crystal & space group & system & functional & remark & result & measured \\
\hline
Y2Sb & #129 & (101) facet, 11.7 Å thick film & GAM & - & workfunction 2.74 eV & - \\
AgSn & #87 & (100) facet, 15.9 Å thick film & r²SCAN+D3(BJ)-ATM & - & surface formation energy 0.74 J m-2 & - \\
MoIr2Rh & #63 & Mn_Rh defect, 1-in-8 replacement & r2SCAN & - & lattice parameter a 5.478 Å; b lattice parameter 9.481 Å; c 4.363 Å; ⟨d⟩ from the doped site to its 12 NNs 2.681 Å; relative change in volume per atom -0.616 % & - \\
Au2GaSn2 & #36 & (010) facet, 6.5 Å thick film & LDA & doubtful: it includes the strain energy of another functional's geometry & surface formation energy 0.69 J m-2 & - \\
Zr3Ti3GeSi2 & P31m & - & HSE06 & - & electronic DOS in a window of about ±0.4 eV centered on the Fermi energy 0.482 states/eV per atom & - \\
Nb2VW & #225 & - & PET-OMat-S (machine-learned potential) & - & bulk modulus K 192 GPa & - \\
Cu2HgGeS3Te & #8 & Bi_Te defect, 1-in-4 replacement & HSE06 & - & calculated largest energy gap near the Fermi level 0.299 eV & - \\
NiTeO4 & #74 & (110) facet, 4.3 Å thick film & PBEsol & not the ground state & IP 5.52 eV & - \\
Zr3Sc5Pb8 & Cm & - & PBEsol & - & electronic DOS in a window of about ±0.4 eV centered on the Fermi energy 0.611 states/eV per atom; enthalpy of mixing ΔH_mix from the Pnma end members ScPb and ZrPb -0.910 meV per atom & - \\
K2TaNbO6 & #44 & Vac_O^{0} defect (site 1 of 3), 30-atom cell, chemical potentials of the pure elements & TM & doubtful: it includes the strain energy of another functional's geometry & formation enthalpy 5.74 eV & - \\
orthorhombic MnAl6 & - & Re_Mn defect, 1-in-4 replacement & r2SCAN & - & electronic DOS in a window of about ±0.4 eV centered on the Fermi energy 0.293 states/eV per atom & - \\
Ba2Pt4NiGe3 & P-4m2 & neutral Pt vacancy (site 1 of 3), 30-atom cell & HISS & - & electronic DOS in a window of about ±0.4 eV centered on the Fermi energy 0.507 states/eV per atom & - \\
Cu6MoO8 & #200 & Mo_Cu^{0} defect, 30-atom simulation cell & PBEsol & - & electronic DOS in a window of about ±0.4 eV centered on the Fermi energy 0.537 states/eV per atom; electron spin polarization in an energy window around EF 7.37 %; total magnetization of the cell 3.413 μB; maximum site-projected spin moment 1.088 μB & - \\
BaSrTl2I6 & R3 & - & r2SCAN & - & formation energy from the elements -1.63 eV/atom & - \\
Sr2CdSb2 & #36 & (110) facet, 9.1 Å thick film & HSE06 & - & calculated electronic band gap 1.25 eV & - \\
HfVS4 & #164 & Sb_Hf defect, 1-in-6 replacement & rVV10 & - & electronic DOS in a window of about ±0.4 eV centered on the Fermi energy 0.477 states/eV per atom; electron spin polarization in an energy window around EF 73.50 %; total magnetization of the cell 6.038 μB; maximum site-projected spin moment 1.172 μB & - \\
LaSc5Zn4 & - & thin film exposing the (101) face, about 10 Å thick, orientation given in the ordered crystal's axes, with magnesium in place of the outermost scandium & r2SCAN & - & workfunction 3.58 eV & - \\
MgTi2C & #194 & - & PBEsol & without LO-TO splitting & maximum zone-center phonon frequency (no LO-TO splitting) 654 1/cm & - \\
CoPtNiAl3 & #123 & Au_Pt defect, 1-in-8 replacement & r2SCAN & doubtful: the cells may differ in a second way, such as a distortion that only some of them made, so their differences needn't come from the stated change & c 18.82 Å; ⟨d⟩ from the doped site to its 14 NNs 2.853 Å; relative change in volume per atom 0.853 % & - \\
Zn3Cd2S3Se2 & #71 & - & PBEsol & - & V/N 18.3 Å³ per atom & - \\
Hf3ZrP4 & #156 & Vac_P^{0} defect (site 2 of 4), 32-atom simulation cell & r2SCAN & - & electronic DOS in a window of about ±0.4 eV centered on the Fermi energy 0.330 states/eV per atom & - \\
NiAg2Cu5 & #8 & - & PBEsol & - & electronic DOS in a window of about ±0.4 eV centered on the Fermi energy 0.486 states/eV per atom & - \\
La3YAu4Ge4 & #12 & - & PBEsol & - & electronic DOS in a window of about ±0.4 eV centered on the Fermi energy 0.481 states/eV per atom; enthalpy of mixing ΔH_mix from the P63/mmc end members LaAuGe and YAuGe 2.188 meV per atom & - \\
Hf4CuGaC2 & #187 & Zn_Cu defect, 1-in-4 replacement & optB88-vdW & - & electronic DOS in a window of about ±0.4 eV centered on the Fermi energy 0.487 states/eV per atom & - \\
MgLu2Ge2 & P4/mbm & - & BEEF-vdW & - & electronic DOS in a window of about ±0.2 eV centered on the Fermi energy 0.265 states/eV per atom & - \\
La3GeSe2 & C2/m & Si substituting for Ge, 1 in 5 & AM05 & doubtful: it includes the strain energy of another functional's geometry & substitutional energy 0.40 eV & - \\
6H-BaRuO3 & P63/mmc & F substituting for O (site 1 of 2), 1 in 18 & r2SCAN & - & electronic DOS in a window of about ±0.4 eV centered on the Fermi energy 0.630 states/eV per atom & - \\
Co4N & Pm-3m & Cu substituting for Co (12-fold site), 1 in 32 & PBEsol & - & electronic DOS in a window of about ±0.4 eV centered on the Fermi energy 1.130 states/eV per atom; electron spin polarization in an energy window around EF -66.68 %; total magnetization of the cell 47.16 μB; maximum site-projected spin moment 1.961 μB & - \\
La3Al4GaSnO14 & C2 & - & HSE06 & - & calculated electronic band gap 5.77 eV & - \\
ScIn2Ga2N5 & #8 & - & PBEsol & - & G_VRH 60.98 GPa; VRH Young's modulus 161.7 GPa; ν_VRH 0.326; longitudinal sound velocity vl (polycrystalline) 6.289 km/s; vt (polycrystal) 3.196 km/s; θD^el 448.2 K & - \\
dilithium metasilicate & #36 & - & r2SCAN & - & lattice parameter a 9.351 Å; b lattice parameter 5.353 Å; c 4.656 Å; volumetric mass density 2.564 g/cm³; mean distance to the closest neighbouring atom 1.718 Å; shortest interatomic contact 1.596 Å & a = 9.36, b = 5.395, c = 4.675 Å (diffraction, on the paper's own axes), density = 2.52 g/cm³ (298 K) \\
La2LuScO6 & #187 & Cl_O defect (next to 3 Lu), 1-in-24 replacement & r2SCAN & doubtful: two programs disagree under PBEsol & substitutional energy 3.48 eV & - \\